DFT results

Task: estimate the vdW-DF-cx result for yttrium cobalt boride (YCo$_{3}$B$_{2}$) in P6/mmm.
Answer: net magnetic moment 0.00 μB/atom

Task: estimate the LAK result for hcp hafnium metal in P6$_{3}$/mmc.
Answer: volume 23.4 Å³/atom
As measured, it has a volume of 22.35 Å³/atom (diffraction).

Task: estimate the r2SCAN0 result for LiMgPO4 in Pnma.
Answer: electronic permittivity 2.48

Task: estimate the r2SCAN+rVV10 result for MnI2 in P-3m1 (remark: in its own antiferromagnetic order).
Answer: net magnetic moment 0.00 μB/atom

Q: What does revPBE give for strontium tin selenide (SrSn$_{2}$Se$_{4}$) in Fdd2 (remark: it relaxed far from the starting structure)?
A: The lattice constant a is 22.100 Å, the lattice constant b is 21.883 Å and the lattice constant c is 15.749 Å.
In the lab, SrSn2Se4 (Fdd2) shows a = 21.892, b = 21.893, c = 13.547 Å (293 K, diffraction, on the paper's own axes).

Q: What does DFT-HSE06 give for indium monoiodide in Cmcm?
A: The volume is 38.6 Å³/atom.
In experiments on it, the volume is 37.20 Å³/atom (diffraction).

Task: estimate the r2SCAN+rVV10 result for perovskite samarium orthochromite.
Answer: volume 11.2 Å³/atom
Experiment gives SmCrO3 (Pm-3m) a volume of 11.50 Å³/atom (diffraction).

Q: What does AM05 give for 1T-vanadium(IV) selenide (remark: it relaxed far from the starting structure; from a calculation that gave no moduli)?
A: The elastic constant C11 is 108 GPa, the elastic constant C12 is 17.2 GPa, the elastic constant C13 is -0.2 GPa, the elastic constant C33 is -0.6 GPa, the elastic constant C44 is 0.3 GPa and the elastic constant C66 is 45.5 GPa.

Task: estimate the DFT-PBE result for Pb7O4(BO3)Br3 in C2/c (remark: it relaxed far from the starting structure).
Answer: formation energy -1.31 eV/atom

Task: estimate the DFT-PBE result for kagome Fe$_{3}$Sn$_{2}$.
Answer: formation energy 0.01 eV/atom

Q: What does revPBE+D3 give for zincospiroffite (Zn$_{2}$Te$_{3}$O$_{8}$)?
A: The electronic permittivity is 4.50.

Task: estimate the optB86b-vdW result for B1 potassium fluoride.
Answer: volume 18.9 Å³/atom
Experimentally, KF (Fm-3m) has a volume of 19.11 Å³/atom (diffraction).

Q: What does DFT-r2SCAN give for bcc elemental rubidium?
A: The cohesive energy is 0.75 eV per atom.
As measured, it has a cohesive energy of 0.889 eV per atom (bcc, sublimation enthalpy).

Task: estimate the DFT-HSE06 result for Heusler Co$_{2}$TiAl in Fm-3m.
Answer: volume 12.7 Å³/atom

Task: estimate the r2SCAN+D3 result for delafossite CuAlO2 in R-3m.
Answer: electronic permittivity 5.28
Experimentally, it has an electronic permittivity of 3.6 (single crystal, along c, refractive index from interference fringes).

Q: What does DFT-HSE06 give for wurtzite aluminium nitride?
A: The computed least direct gap is 5.62 eV.
When AlN (P63mc) is measured, the band gap is 6.28 eV.

Q: What does DFT-r2SCAN give for terbium(III) nitride in Fm-3m?
A: The volume is 14.9 Å³/atom.
Measurements on it find a volume of 15.01 Å³/atom (diffraction).

Task: estimate the r2SCAN+D3 result for iridium triarsenide in Im-3.
Answer: elastic constant C33 294 GPa, elastic constant C44 93.5 GPa and elastic constant C66 93.5 GPa

Task: estimate the r2SCANh result for Y2C electride in R-3m.
Answer: net magnetic moment 0.12 μB/atom

Task: estimate the G0W0@r2SCAN, plus r2SCAN's shift by spin-orbit coupling result for K$_{4}$Ge(P$_{2}$S$_{6}$)$_{2}$ in C2/c (on the r2SCAN+rVV10 structure).
Answer: computed band gap 3.95 eV
In experiments on K4Ge(P2S6)2 (monoclinic), the band gap is 3.0 eV (single crystal).

Task: estimate the rev-vdW-DF2 result for cerium dialuminide in Fd-3m.
Answer: elastic constant C33 158 GPa, elastic constant C44 40.6 GPa and elastic constant C66 40.6 GPa

Task: estimate the PET-OMATPES (a learned potential that was trained on r2SCAN), at its own relaxed structure and not DFT's result for lead tetraborate in Pmn2$_{1}$.
Answer: volume 8.6 Å³/atom
Experimentally, it has a volume of 8.58 Å³/atom (293 K, diffraction).

Task: estimate the PBE0 result for CaCuP$_{2}$O$_{7}$ in P2$_{1}$/c.
Answer: lattice constant a 5.244 Å, lattice constant b 8.075 Å, lattice constant c 13.337 Å and cell angle β 111.10 degrees

Task: estimate the vdW-DF-cx result for Ba$_{3}$P$_{3}$O$_{10}$Cl in Pca2$_{1}$.
Answer: formation energy -2.81 eV/atom

Q: What does r2SCAN+D4 give for orthorhombic BaBr2 in Pnma?
A: The volume is 34.1 Å³/atom.
Experimentally, it has a volume of 33.90 Å³/atom (diffraction).

Q: What does OFR2 give for thallium copper tin sulfide (Tl$_{2}$Cu$_{2}$SnS$_{4}$) in Ibam?
A: The lattice constant a is 5.225 Å, the lattice constant b is 11.394 Å and the lattice constant c is 13.456 Å.
In the lab, it shows a = 5.379, b = 11.268, c = 13.413 Å (175 K, diffraction, on the paper's own axes).

Q: What does DFT-HSE06 give for chalcopyrite copper aluminium disulphide in I-42d?
A: The formation energy is -0.99 eV/atom.

Task: estimate the DFT (LDA) result for β-Ti$_{3}$Au.
Answer: spin moment of Ti 0.00 μB

Q: What does vdW-DF-cx give for zincblende gallium mononitride in F-43m?
A: The TO phonon at Γ is 534 cm⁻¹.
When it is measured, the zone-centre TO phonon is 555 cm⁻¹ (zincblende, 298 K, Raman).

Q: What does optB86b-vdW give for Li3N in P6/mmm?
A: The computed least direct gap is 1.31 eV.

Task: estimate the B3LYP result for Ba$_{2}$B$_{10}$O$_{17}$ in P-1 (remark: it relaxed far from the starting structure).
Answer: computed band gap 7.65 eV

Task: estimate the revPBE result for iron(II) orthogermanate in Fd-3m.
Answer: lattice constant a 8.514 Å
Experiment gives Fe2GeO4 (Fd-3m) a = 8.411 Å (spinel).